First-principles data

Calculations on NiFeCl4 (C2/m) with rev-vdW-DF2 yield a lattice constant a of 11.63 Å, a lattice constant b of 3.469 Å, a lattice constant c of 6.057 Å, a density of 3.539 g/cm³, a mean distance to the nearest neighbour of 2.407 Å and a β of the conventional cell of 100.2 °. Calculations on fergusonite yttrium orthoniobate with PBE yield a lattice constant a of 7.140 Å, a lattice constant b of 11.09 Å, a lattice constant c of 5.128 Å, a density of 5.410 g/cm³, a mean distance to the nearest neighbour of 1.960 Å and a β of the conventional cell of 132.0 °. Experimentally, it has a = 7.645, b = 10.999, c = 5.317 Å (structure refinement by Weitzel & Schröcke, on the paper's own axes) and a density of 5.57 g/cm³ (β-fergusonite, calculated from cell).